Relaxed structures from a DFT study of Ta on Zr's site in PbZrO3 (Pbam)

They can include metastable forms and reference structures, such as a clean host or a free molecule. Learned potentials proposed many of the starting structures, and made any amorphous part.

A periodic cell (O96Pb32TaZr31, charge +1), relaxed in r2SCAN with forces of up to 0.13 eV/Å left:
160
Lattice="0 11.8259 -8.2202 0 -11.8259 -8.2202 -11.8314 0 -8.2202" pbc="T T T"
O -8.863 0 -22.435
O -11.799 0.046 -22.221
O -10.259 4.14 -20.632
O -10.506 -1.842 -20.55
Pb -10.667 1.442 -20.518
O -11.823 0.007 -18.884
O -5.918 0.002 -18.884
O -8.876 0.006 -18.662
O -11.822 5.919 -18.641
Zr -10.409 -7.383 -18.491
Zr -10.293 -1.468 -18.495
Zr -7.446 1.465 -18.499
Zr -10.406 4.453 -18.5
O -11.628 2.816 -18.276
O -8.673 3.116 -18.317
O -9.064 -3.095 -18.24
O -6.111 -2.815 -18.243
O -5.722 2.817 -18.249
Pb -10.603 -10.3 -16.454
O -10.063 4.752 -16.452
Pb -7.642 -7.429 -16.427
O -10.099 -7.111 -16.355
O -7.697 -4.792 -16.436
Pb -10.089 -4.373 -16.442
Pb -7.127 -1.522 -16.438
O -10.651 -1.136 -16.439
O -4.742 -1.137 -16.435
O -7.105 1.153 -16.441
Pb -10.623 1.531 -16.438
Pb -4.706 1.535 -16.442
Pb -7.658 4.383 -16.443
O -7.699 7.038 -16.442
Pb -10.093 7.435 -16.431
O -11.593 -8.89 -14.612
O -8.752 -8.709 -14.578
O -9.069 -3.106 -14.641
O -3.148 -3.088 -14.628
O -6.108 -2.834 -14.624
O -0.2 -2.797 -14.624
O -11.634 2.809 -14.618
O -5.715 2.812 -14.622
O -8.68 3.103 -14.618
O -2.748 3.101 -14.62
O -9.061 8.732 -14.632
Zr -7.46 -10.349 -14.373
Ta -10.394 -7.371 -14.371
Zr -4.494 -7.374 -14.38
Zr -7.342 -4.442 -14.386
Zr -10.292 -1.464 -14.381
Zr -4.378 -1.465 -14.382
Zr -7.453 1.471 -14.378
Zr -1.542 1.459 -14.374
Zr -10.412 4.444 -14.378
Zr -4.487 4.443 -14.381
Zr -7.334 7.375 -14.381
Zr -10.289 10.36 -14.381
O -11.768 -5.994 -14.277
O -5.943 -5.93 -14.222
O -8.869 -0.004 -14.226
O -2.95 0.011 -14.236
O -11.829 5.917 -14.235
O -5.906 5.914 -14.233
O -8.925 -5.969 -14.066
O -2.964 -5.902 -14.002
O -5.919 -0.004 -13.999
O -8.876 5.909 -14.01
O -2.934 5.903 -14.011
Pb -4.75 -10.363 -12.329
O -7.223 -9.964 -12.332
O -4.291 -7.752 -12.331
Pb -7.67 -7.37 -12.302
Pb -1.804 -7.382 -12.33
Pb -10.031 -4.421 -12.289
Pb -4.114 -4.444 -12.325
O -7.584 -4.108 -12.338
O -1.629 -4.07 -12.326
O -10.504 -1.851 -12.328
O -4.587 -1.83 -12.328
Pb -7.063 -1.456 -12.321
Pb -1.149 -1.479 -12.326
Pb -10.681 1.47 -12.332
Pb -4.766 1.473 -12.322
O -7.247 1.849 -12.324
O -1.32 1.849 -12.331
O -10.21 4.087 -12.314
O -4.28 4.077 -12.325
Pb -7.713 4.449 -12.325
Pb -1.8 4.421 -12.307
Pb -10.029 7.376 -12.326
Pb -4.101 7.375 -12.332
O -7.557 7.732 -12.325
O -4.592 9.993 -12.33
Pb -7.072 10.359 -12.338
O -8.877 -5.924 -10.663
O -2.963 -5.907 -10.655
O -5.921 0.002 -10.642
O -8.883 5.906 -10.612
O -2.96 5.917 -10.646
O -5.934 -5.931 -10.443
O -0.004 -5.922 -10.403
O -8.884 0.01 -10.415
O -2.954 -0.004 -10.429
O -5.921 5.908 -10.418
Zr -1.535 -10.359 -10.276
Zr -4.49 -7.382 -10.275
Zr -7.339 -4.45 -10.271
Zr -1.421 -4.448 -10.275
Zr -10.298 -1.464 -10.272
Zr -4.377 -1.468 -10.272
Zr -7.455 1.472 -10.272
Zr -1.538 1.464 -10.275
Zr -4.495 4.449 -10.271
Zr -7.334 7.381 -10.272
Zr -1.421 7.376 -10.271
Zr -4.381 10.358 -10.275
O -2.763 -8.729 -10.039
O -9.087 -3.119 -10.049
O -3.15 -3.098 -10.021
O -6.115 -2.822 -10.043
O -0.196 -2.811 -10.03
O -11.625 2.803 -10.035
O -5.73 2.823 -10.017
O -8.688 3.103 -10.003
O -2.76 3.099 -10.034
O -3.15 8.728 -10.043
O -0.196 9.012 -10.023
O -1.154 -10.646 -8.204
Pb -1.734 -7.451 -8.225
O -4.136 -7.055 -8.219
O -1.768 -4.782 -8.214
Pb -4.163 -4.389 -8.211
Pb -7.12 -1.523 -8.211
Pb -1.211 -1.537 -8.21
O -10.648 -1.127 -8.217
O -4.739 -1.148 -8.215
O -1.17 1.145 -8.221
O -7.115 1.155 -8.208
Pb -4.714 1.532 -8.208
Pb -1.748 4.386 -8.211
O -4.136 4.778 -8.216
O -1.777 7.054 -8.216
Pb -4.168 7.444 -8.222
Pb -1.21 10.298 -8.226
O -3.119 -3.104 -6.393
O -0.17 -2.852 -6.418
O -6.103 -2.821 -6.404
O -5.754 2.842 -6.424
O -2.773 3.09 -6.405
Zr -1.415 -4.46 -6.165
Zr -4.374 -1.473 -6.159
Zr -1.538 1.464 -6.16
Zr -1.421 7.384 -6.161
O -2.961 -0.002 -6.014
O -5.92 0.011 -5.792
O -0.009 -0.019 -5.783
O -1.598 -4.101 -4.116
Pb -1.157 -1.475 -4.105
O -1.326 1.833 -4.107
O -0.005 -0.009 -2.434
O -2.958 0.001 -2.187

A periodic cell (O96Pb32TaZr31, charge -1), relaxed in r2SCAN with forces of up to 0.11 eV/Å left:
160
Lattice="0 11.8259 -8.2202 0 -11.8259 -8.2202 -11.8314 0 -8.2202" pbc="T T T"
O -8.891 0.001 -22.414
O -10.533 -1.881 -20.562
O -10.298 4.16 -20.637
Pb -10.671 1.468 -20.53
O -5.966 -0.049 -18.918
O -8.942 0.047 -18.691
Zr -10.398 -7.395 -18.473
Zr -10.31 -1.48 -18.508
Zr -7.45 1.435 -18.494
O -8.622 3.144 -18.457
Zr -10.44 4.452 -18.524
O -11.559 2.709 -18.337
O -5.679 2.737 -18.28
O -9 -3.022 -18.193
O -6.056 -2.895 -18.225
Pb -7.58 4.563 -16.6
Pb -10.607 -10.269 -16.461
Pb -10.041 -4.369 -16.458
O -10.659 -1.085 -16.452
O -7.12 1.168 -16.451
Pb -4.7 1.502 -16.461
O -10.072 4.616 -16.475
O -7.692 7.033 -16.465
Pb -10.035 7.42 -16.457
O -10.158 -7.278 -16.368
O -7.688 -4.791 -16.427
Pb -7.166 -1.656 -16.419
O -4.746 -1.119 -16.444
Pb -10.618 1.537 -16.449
Pb -7.516 -7.215 -16.263
O -9.007 -3.021 -14.757
O -6.1 -2.883 -14.655
O -9.037 8.761 -14.669
O -11.558 -8.99 -14.572
O -3.104 -3.046 -14.647
O -5.674 2.742 -14.604
O -11.637 2.775 -14.609
O -8.728 -8.713 -14.474
O -6.114 -6.118 -14.525
O -2.701 3.131 -14.531
Zr -7.47 -10.361 -14.407
Ta -10.418 -7.389 -14.395
Zr -4.502 -7.375 -14.4
Zr -4.403 -1.476 -14.407
Zr -10.296 -1.442 -14.398
Zr -1.55 1.436 -14.387
Zr -7.453 1.482 -14.406
O -8.678 3.1 -14.439
Zr -10.406 4.42 -14.417
Zr -4.491 4.418 -14.395
Zr -7.342 7.34 -14.401
Zr -10.3 10.351 -14.408
O -5.971 5.833 -14.307
O -9.003 -5.969 -14.22
Zr -7.412 -4.44 -14.205
O -8.883 0.012 -14.221
O -3.004 0.033 -14.246
O -3.041 -5.861 -14.113
O -8.956 5.963 -14.087
O -5.975 -0.063 -13.977
O -0.028 -0.019 -13.997
O -3.022 5.948 -14.046
Pb -4.19 -4.362 -12.352
Pb -1.145 -1.509 -12.371
Pb -10.056 7.31 -12.374
Pb -4.126 7.316 -12.363
Pb -7.073 10.354 -12.383
Pb -4.767 -10.372 -12.336
O -7.2 -9.97 -12.344
O -4.39 -7.656 -12.334
Pb -7.695 -7.552 -12.296
Pb -1.845 -7.471 -12.28
O -6.543 -4.529 -12.338
Pb -9.993 -4.336 -12.307
O -1.426 -4.148 -12.337
O -4.6 -1.853 -12.334
O -10.498 -1.833 -12.339
Pb -7.089 -1.392 -12.333
Pb -10.681 1.519 -12.299
Pb -4.77 1.478 -12.308
O -7.194 1.835 -12.33
O -1.318 1.839 -12.339
O -4.322 4.083 -12.335
O -10.282 4.156 -12.328
Pb -7.756 4.298 -12.349
Pb -1.817 4.311 -12.326
O -7.58 7.684 -12.337
O -4.574 9.975 -12.338
O -5.985 -0.073 -10.679
O -0.07 -0.073 -10.689
O -3.07 -5.845 -10.559
O -3.088 5.998 -10.622
O -8.972 -5.885 -10.538
Zr -7.385 -4.445 -10.467
O -8.916 0.037 -10.452
O -9.001 5.99 -10.547
O -0.124 -6.052 -10.356
O -3.029 0.048 -10.423
Zr -1.549 -10.377 -10.279
Zr -4.524 -7.379 -10.27
Zr -1.422 -4.484 -10.298
Zr -10.304 -1.453 -10.271
Zr -4.389 -1.479 -10.27
Zr -1.541 1.443 -10.279
Zr -7.462 1.488 -10.254
Zr -4.5 4.433 -10.278
O -6.024 5.798 -10.343
Zr -7.351 7.35 -10.283
Zr -1.412 7.351 -10.321
Zr -4.389 10.328 -10.28
O -2.724 -8.69 -10.171
O -6.129 -6.147 -10.166
O -8.685 3.101 -10.212
O -0.244 5.665 -10.239
O -11.594 2.734 -10.099
O -5.667 2.73 -10.063
O -2.692 3.149 -10.138
O -9.01 -3.035 -9.996
O -3.081 -3.042 -10.004
O -6.07 -2.892 -9.997
O -0.134 -2.896 -9.958
O -3.078 8.791 -9.973
O -0.162 8.957 -9.988
Pb -7.134 -1.632 -8.258
Pb -1.693 4.468 -8.256
O -1.786 7.028 -8.25
O -1.175 -10.591 -8.217
Pb -1.704 -7.414 -8.231
O -4.112 -7.173 -8.213
O -1.764 -4.825 -8.199
Pb -4.139 -4.418 -8.249
Pb -1.216 -1.593 -8.222
O -10.641 -1.094 -8.226
O -4.743 -1.133 -8.222
O -7.126 1.144 -8.221
O -1.179 1.171 -8.234
Pb -4.698 1.523 -8.193
O -4.124 4.676 -8.246
Pb -4.16 7.417 -8.235
Pb -1.24 10.21 -8.241
O -3.085 -3.074 -6.463
O -0.18 8.981 -6.466
O -6.083 -2.865 -6.417
O -0.152 -2.887 -6.442
O -5.739 2.785 -6.425
O -2.808 3.067 -6.309
O -0.062 -6.133 -6.162
Zr -1.402 -4.488 -6.154
Zr -4.367 -1.494 -6.173
Zr -1.548 1.474 -6.176
Zr -1.428 7.34 -6.166
O -0.044 5.856 -6.11
O -2.973 -0.006 -6.014
O -5.942 -0.024 -5.777
O -0.041 -0.047 -5.792
O -1.753 -4.096 -4.128
Pb -1.156 -1.452 -4.139
O -1.312 1.84 -4.115
O -0.053 -0.047 -2.449
O -3.013 0.032 -2.206

A periodic cell (O96Pb32TaZr31, charge -2, atomic moments summing to 0.6 μB), relaxed in r2SCAN:
160
Lattice="0 11.8259 -8.2202 0 -11.8259 -8.2202 -11.8314 0 -8.2202" pbc="T T T"
O -8.887 -0.002 -22.421
O -11.822 0.013 -22.203
O -10.526 -1.876 -20.561
Pb -10.657 1.408 -20.543
O -5.967 -0.072 -18.868
O -8.966 0.075 -18.69
O -8.962 -5.855 -18.596
Zr -10.399 -7.365 -18.514
Zr -10.308 -1.475 -18.504
Zr -7.471 1.481 -18.531
Zr -10.422 4.427 -18.549
O -9.081 6.057 -18.496
O -11.571 2.731 -18.352
O -5.677 2.744 -18.339
O -8.669 3.144 -18.339
O -8.971 -3.001 -18.219
O -5.987 -2.926 -18.21
Pb -9.991 7.357 -16.606
Pb -10.575 -10.174 -16.484
Pb -9.987 -4.381 -16.477
Pb -7.144 -1.688 -16.453
O -10.657 -1.075 -16.457
O -4.694 -1.083 -16.464
O -7.102 1.22 -16.464
Pb -10.6 1.539 -16.455
Pb -4.703 1.494 -16.497
Pb -7.696 4.476 -16.526
O -7.622 7.144 -16.474
O -10.255 -7.395 -16.418
Pb -7.676 -7.187 -16.352
O -7.583 -4.706 -16.418
O -10.124 4.583 -16.444
O -8.971 -2.984 -14.739
O -6.055 -2.847 -14.741
O -8.802 -8.761 -14.559
O -3.136 -3.08 -14.631
O -0.22 -2.793 -14.631
O -5.662 2.752 -14.577
O -2.703 3.138 -14.554
O -11.592 -8.964 -14.53
O -8.972 -6.014 -14.505
O -11.596 2.761 -14.549
O -8.612 3.152 -14.531
O -9.051 8.734 -14.526
Zr -7.489 -10.319 -14.398
Ta -10.423 -7.395 -14.396
Zr -4.488 -7.375 -14.407
Zr -4.404 -1.47 -14.426
Zr -10.298 -1.442 -14.397
Zr -7.446 1.473 -14.429
Zr -1.542 1.45 -14.408
Zr -4.484 4.428 -14.417
Zr -10.416 4.455 -14.4
Zr -7.315 7.351 -14.424
Zr -10.29 10.356 -14.439
O -2.968 0.025 -14.282
O -8.918 0.064 -14.256
O -5.964 5.832 -14.259
O -6.047 -6.023 -14.221
Zr -7.442 -4.406 -14.168
O -2.986 -5.901 -14.102
O -8.91 5.937 -14.147
O -3.006 5.942 -14.061
O -5.955 -0.039 -14.009
Pb -9.995 7.455 -12.486
Pb -4.784 -10.321 -12.357
O -7.24 -10.168 -12.351
O -10.254 -7.477 -12.432
Pb -7.474 -7.127 -12.391
Pb -4.223 -4.308 -12.396
O -10.498 -1.846 -12.357
Pb -1.155 -1.513 -12.418
Pb -7.101 -1.381 -12.352
Pb -7.715 4.318 -12.398
Pb -1.816 4.303 -12.354
Pb -4.117 7.325 -12.362
Pb -7.092 10.479 -12.397
O -4.249 -7.726 -12.342
Pb -1.841 -7.428 -12.346
Pb -10.029 -4.454 -12.256
O -1.501 -4.109 -12.343
O -6.605 -3.814 -12.336
O -4.503 -1.814 -12.339
Pb -10.686 1.549 -12.33
Pb -4.773 1.508 -12.347
O -1.357 1.845 -12.345
O -7.214 1.854 -12.342
O -10.177 4.134 -12.338
O -4.288 4.083 -12.34
O -7.588 7.65 -12.334
O -4.54 9.981 -12.346
O -5.986 -0.085 -10.664
O -0.044 -0.039 -10.713
O -3.027 -5.866 -10.562
O -3.08 6.003 -10.6
O -6.064 -6.06 -10.454
Zr -7.364 -4.425 -10.499
O -0.116 -6.039 -10.369
O -8.942 0.085 -10.436
O -3.013 0.064 -10.38
O -6.006 5.806 -10.399
Zr -1.539 -10.356 -10.291
Zr -4.498 -7.379 -10.297
Zr -1.42 -4.47 -10.313
Zr -4.383 -1.461 -10.283
Zr -10.295 -1.432 -10.307
Zr -7.452 1.5 -10.253
Zr -1.533 1.454 -10.287
Zr -4.502 4.435 -10.281
Zr -1.392 7.347 -10.336
Zr -7.323 7.359 -10.292
Zr -4.376 10.353 -10.301
O -11.576 2.719 -10.168
O -0.245 5.647 -10.187
O -2.729 -8.696 -10.129
O -8.964 -3.007 -10.147
O -5.652 2.729 -10.101
O -8.656 3.118 -10.138
O -2.682 3.173 -10.12
O -3.069 -3.037 -9.998
O -0.128 -2.879 -9.969
O -3.048 8.803 -9.976
O -0.126 8.933 -9.985
O -5.987 -2.909 -9.888
Pb -1.714 -7.372 -8.275
Pb -4.168 -4.363 -8.286
Pb -1.681 4.493 -8.303
Pb -4.183 7.463 -8.28
Pb -1.213 10.215 -8.291
O -1.15 -10.577 -8.229
O -4.169 -7.148 -8.241
O -1.751 -4.818 -8.217
Pb -7.082 -1.641 -8.246
Pb -1.214 -1.589 -8.223
O -10.613 -1.144 -8.242
O -4.72 -1.087 -8.216
O -7.102 1.166 -8.223
O -1.151 1.199 -8.237
Pb -4.705 1.507 -8.189
O -4.178 4.695 -8.234
O -1.764 7.052 -8.247
O -3.067 -3.063 -6.494
O -0.129 -2.894 -6.46
O -6.035 -2.879 -6.43
O -5.729 2.781 -6.365
O -2.794 3.075 -6.33
O -0.018 -6.074 -6.171
Zr -1.409 -4.477 -6.18
Zr -4.358 -1.475 -6.169
Zr -1.544 1.486 -6.188
Zr -1.437 7.358 -6.184
O -0.019 5.891 -6.07
O -2.956 0.006 -6.029
O -5.937 -0.051 -5.818
O -0.054 -0.057 -5.8
Pb -1.167 -1.427 -4.153
O -1.738 -4.106 -4.137
O -1.328 1.819 -4.125
O -0.07 -0.078 -2.453
O -2.995 0.047 -2.206

A periodic cell (O96Pb32TaZr31, atomic moments summing to 0.5 μB), relaxed in r2SCAN:
160
Lattice="0 11.8259 -8.2202 0 -11.8259 -8.2202 -11.8314 0 -8.2202" pbc="T T T"
O -8.871 0.008 -22.432
O -10.529 -1.874 -20.554
O -10.276 4.139 -20.637
Pb -10.664 1.477 -20.504
O -5.965 -0.038 -18.895
O -8.924 0.059 -18.666
Zr -10.397 -7.371 -18.483
Zr -10.294 -1.464 -18.488
Zr -7.439 1.464 -18.505
Zr -10.405 4.453 -18.509
O -8.608 3.168 -18.392
O -11.562 2.751 -18.329
O -5.651 2.754 -18.288
O -9.017 -3.04 -18.228
O -6.059 -2.858 -18.21
Pb -10.585 -10.285 -16.461
Pb -10.091 -4.366 -16.462
Pb -7.121 -1.538 -16.457
O -7.103 1.175 -16.453
Pb -7.621 4.458 -16.473
O -10.051 4.7 -16.475
O -7.701 7.046 -16.456
Pb -7.604 -7.357 -16.408
O -10.087 -7.161 -16.353
O -7.703 -4.799 -16.441
O -10.632 -1.077 -16.439
O -4.751 -1.088 -16.446
Pb -10.592 1.54 -16.424
Pb -4.697 1.521 -16.442
Pb -10.108 7.45 -16.438
O -3.051 -2.983 -14.759
O -9.042 -3.076 -14.677
O -11.565 -8.925 -14.6
O -6.057 -2.87 -14.644
O -11.615 2.786 -14.6
O -5.701 2.806 -14.626
O -8.683 3.104 -14.557
O -9.056 8.746 -14.625
O -8.725 -8.692 -14.542
O -2.718 3.136 -14.538
Zr -7.46 -10.34 -14.384
Ta -10.384 -7.377 -14.377
Zr -4.499 -7.361 -14.383
O -6.039 -6.018 -14.364
Zr -7.343 -4.439 -14.393
Zr -10.277 -1.451 -14.384
Zr -4.368 -1.444 -14.399
Zr -7.449 1.494 -14.388
Zr -1.531 1.474 -14.388
Zr -4.476 4.442 -14.395
Zr -10.41 4.457 -14.399
Zr -7.34 7.369 -14.384
Zr -10.296 10.368 -14.408
O -11.806 -6.04 -14.307
Zr -1.458 -4.433 -14.324
O -5.925 5.894 -14.271
O -8.866 0.013 -14.229
O -2.976 0.058 -14.237
O -8.978 -5.941 -14.09
O -8.894 5.923 -14.063
O -2.997 -5.882 -14.048
O -5.931 -0.01 -14.013
O -0.009 0 -13.99
O -2.987 5.961 -14.035
O -7.646 -4.118 -12.352
Pb -4.112 7.33 -12.364
Pb -10.133 7.414 -12.378
Pb -7.071 10.366 -12.387
Pb -4.748 -10.333 -12.324
O -7.203 -9.964 -12.341
O -4.329 -7.734 -12.332
Pb -7.672 -7.405 -12.272
Pb -1.818 -7.429 -12.302
Pb -10.041 -4.428 -12.313
Pb -4.191 -4.378 -12.31
O -1.005 -4.198 -12.318
O -10.499 -1.848 -12.336
O -4.595 -1.807 -12.342
Pb -1.131 -1.456 -12.341
Pb -7.055 -1.424 -12.332
Pb -10.681 1.523 -12.316
Pb -4.757 1.486 -12.322
O -7.217 1.859 -12.328
O -1.289 1.864 -12.338
O -10.26 4.139 -12.323
O -4.313 4.106 -12.332
Pb -1.806 4.343 -12.311
Pb -7.737 4.439 -12.327
O -7.498 7.715 -12.335
O -4.581 9.997 -12.34
O -8.944 -5.878 -10.666
O -3.022 -5.841 -10.656
O -5.941 -0.021 -10.651
O -0.041 -0.046 -10.697
O -8.933 5.947 -10.579
O -3.03 5.987 -10.634
O -8.899 0.042 -10.442
O -2.981 0.046 -10.448
O -5.986 5.845 -10.395
O -0.059 5.844 -10.4
Zr -1.53 -10.357 -10.273
Zr -4.496 -7.37 -10.275
O -6.105 -6.107 -10.271
O -0.095 -6.032 -10.254
Zr -7.329 -4.449 -10.295
Zr -1.413 -4.447 -10.319
Zr -10.285 -1.461 -10.278
Zr -4.361 -1.448 -10.28
Zr -7.45 1.487 -10.271
Zr -1.53 1.479 -10.268
Zr -4.49 4.452 -10.271
Zr -7.344 7.38 -10.298
Zr -1.419 7.369 -10.287
Zr -4.384 10.364 -10.292
O -2.701 -8.665 -10.129
O -11.572 2.753 -10.082
O -8.658 3.128 -10.075
O -2.71 3.147 -10.131
O -9.036 -3.078 -10.032
O -3.071 -3.042 -10.029
O -6.066 -2.859 -10.042
O -5.692 2.789 -10.032
O -3.083 8.803 -9.993
O -0.137 8.958 -9.983
O -0.134 -2.856 -9.926
Pb -4.135 7.46 -8.257
O -1.157 -10.586 -8.213
Pb -1.682 -7.396 -8.249
O -4.101 -7.094 -8.228
O -1.767 -4.813 -8.208
Pb -4.116 -4.385 -8.21
Pb -1.2 -1.563 -8.204
Pb -7.107 -1.539 -8.224
O -10.609 -1.089 -8.229
O -4.726 -1.135 -8.229
O -7.112 1.16 -8.216
O -1.161 1.185 -8.23
Pb -4.706 1.547 -8.198
Pb -1.715 4.474 -8.173
O -4.114 4.722 -8.224
O -1.771 7.007 -8.234
Pb -1.23 10.237 -8.231
O -0.137 -2.877 -6.455
O -0.161 8.996 -6.502
O -3.082 -3.063 -6.433
O -6.086 -2.829 -6.423
O -5.725 2.811 -6.422
O -2.764 3.107 -6.35
Zr -1.403 -4.468 -6.162
Zr -4.363 -1.46 -6.167
Zr -1.531 1.483 -6.173
O -0.041 5.874 -6.169
O -2.963 0.016 -6.015
O -5.936 -0.009 -5.805
O -0.027 -0.041 -5.786
O -1.606 -4.098 -4.125
Pb -1.151 -1.428 -4.126
O -1.309 1.842 -4.113
O -0.038 -0.04 -2.445
O -3.005 0.058 -2.202

A periodic cell (O96Pb32TaZr31, charge -4, atomic moments summing to 0.6 μB), relaxed in r2SCAN with forces of up to 0.10 eV/Å left:
160
Lattice="0 11.8259 -8.2202 0 -11.8259 -8.2202 -11.8314 0 -8.2202" pbc="T T T"
O -11.707 0.165 -22.301
Pb -10.563 1.432 -20.627
O -10.759 4.154 -20.589
O -10.568 -1.784 -20.547
O -5.877 0.082 -18.901
O -8.836 -0.012 -18.7
O -11.737 -5.858 -18.583
Zr -10.277 -1.453 -18.463
Zr -7.44 1.494 -18.513
Zr -10.37 4.439 -18.526
Zr -10.358 -7.391 -18.39
O -9.099 -3.108 -18.387
O -11.719 -8.956 -18.315
O -6.127 -2.782 -18.303
O -8.826 2.996 -18.155
O -11.722 2.887 -18.124
O -5.819 2.92 -18.146
Pb -10.065 7.345 -16.568
O -7.147 1.12 -16.458
O -7.615 -4.495 -16.422
Pb -7.169 -1.604 -16.401
O -10.592 -1.16 -16.427
O -4.711 -1.224 -16.444
O -1.241 1.125 -16.427
Pb -10.617 1.631 -16.427
Pb -4.724 1.603 -16.438
Pb -7.652 4.336 -16.405
O -10.112 4.773 -16.428
O -7.69 7.1 -16.437
Pb -10.666 -10.284 -16.303
O -10.107 -7.299 -16.293
Pb -10.092 -4.434 -16.134
Pb -7.404 -7.574 -15.919
O -5.829 2.92 -14.756
O -8.747 3.046 -14.652
O -2.919 2.999 -14.691
O -9.006 -3.003 -14.561
O -6.17 -2.72 -14.555
O -0.265 -2.71 -14.589
O -11.685 2.859 -14.611
O -9.111 8.676 -14.588
O -3.196 -3.134 -14.514
Zr -7.529 -10.32 -14.429
Zr -7.255 -4.502 -14.391
Zr -4.38 -1.436 -14.386
Zr -7.437 1.471 -14.382
Zr -10.401 4.481 -14.357
Zr -7.368 7.363 -14.364
Zr -10.288 10.315 -14.388
O -9.511 -9.439 -14.327
Ta -10.324 -7.489 -14.307
Zr -4.543 -7.284 -14.343
O -11.794 -5.991 -14.323
O -5.357 -5.322 -14.3
Zr -10.296 -1.417 -14.349
Zr -1.558 1.491 -14.349
Zr -4.491 4.462 -14.342
O -11.756 6.003 -14.262
O -5.878 5.97 -14.268
O -9.158 -5.708 -14.197
O -2.884 -0.061 -14.241
O -8.854 0.009 -14.196
O -8.743 11.633 -14.23
O -2.907 5.855 -14.057
O -2.805 -5.967 -13.984
O -5.862 0.059 -14.031
O -8.812 5.843 -14.013
Pb -7.603 -7.431 -12.794
Pb -4.753 -10.398 -12.476
O -7.252 -9.924 -12.386
Pb -4.107 -4.358 -12.402
Pb -7.118 10.367 -12.398
O -4.255 -7.677 -12.325
Pb -1.783 -7.358 -12.333
Pb -10.05 -4.394 -12.339
O -7.574 -4.189 -12.348
O -1.529 -4.054 -12.31
O -10.538 -1.83 -12.314
O -4.582 -1.823 -12.328
Pb -7.072 -1.475 -12.32
Pb -1.143 -1.549 -12.257
O -7.186 1.837 -12.341
O -1.336 1.878 -12.315
O -10.287 4.142 -12.308
O -4.415 4.094 -12.315
Pb -1.576 4.473 -12.259
O -7.551 7.73 -12.325
O -4.612 10.009 -12.345
Pb -4.759 1.479 -12.215
Pb -10.683 1.62 -12.184
Pb -7.723 4.424 -12.228
Pb -10.036 7.403 -12.194
Pb -4.133 7.388 -12.223
O -5.924 -0.008 -10.692
O -2.863 -5.965 -10.612
O -8.85 5.889 -10.616
O -2.968 5.914 -10.634
O -9.044 -5.769 -10.472
O -8.845 -0.012 -10.463
O -0.042 -0.018 -10.539
O -5.848 6.004 -10.503
O -2.998 0.027 -10.414
Zr -4.491 -7.356 -10.261
O -5.8 -5.785 -10.284
Zr -7.332 -4.475 -10.287
Zr -4.384 -1.484 -10.262
Zr -10.278 -1.437 -10.267
Zr -1.517 1.464 -10.257
O -8.817 2.979 -10.311
Zr -4.5 4.46 -10.262
O -0.091 5.849 -10.349
Zr -7.345 7.385 -10.251
Zr -1.436 7.385 -10.256
Zr -4.41 10.37 -10.29
Zr -1.58 -10.335 -10.247
Zr -1.401 -4.478 -10.248
Zr -7.453 1.496 -10.239
O -3.147 8.745 -10.207
O -9.019 -3.016 -10.051
O -6.135 -2.8 -10.099
O -5.688 2.765 -10.057
O -2.887 -8.807 -9.961
O -3.116 -3.067 -10.021
O -0.21 -2.787 -10.048
O -2.789 3.111 -10.002
O -0.186 9.011 -10.042
O -4.155 -6.984 -8.212
O -1.77 -4.753 -8.21
Pb -4.174 -4.457 -8.215
Pb -1.167 -1.553 -8.202
Pb -7.177 -1.537 -8.213
O -10.656 -1.15 -8.215
O -4.756 -1.176 -8.215
O -7.104 0.987 -8.23
O -1.26 1.169 -8.19
Pb -4.643 1.479 -8.189
Pb -1.74 4.362 -8.194
O -4.147 4.845 -8.191
O -1.794 7.155 -8.2
Pb -1.22 10.326 -8.234
Pb -1.702 -7.454 -8.102
Pb -4.233 7.425 -8.142
O -0.073 -8.764 -6.512
O -0.079 -2.928 -6.478
O -5.631 2.73 -6.457
O -3.078 -3.066 -6.367
O -6.138 -2.792 -6.356
O -2.826 3.097 -6.394
Zr -4.385 -1.51 -6.161
Zr -1.397 7.394 -6.156
Zr -1.392 -4.497 -6.142
Zr -1.557 1.476 -6.147
O -3.045 0.052 -5.994
O -5.932 0.023 -5.78
O -0.074 -0.048 -5.815
O -1.531 -4.158 -4.113
O -1.364 1.821 -4.093
Pb -1.172 -1.424 -4.022
O -0.021 0.005 -2.419
O -2.923 -0.048 -2.234
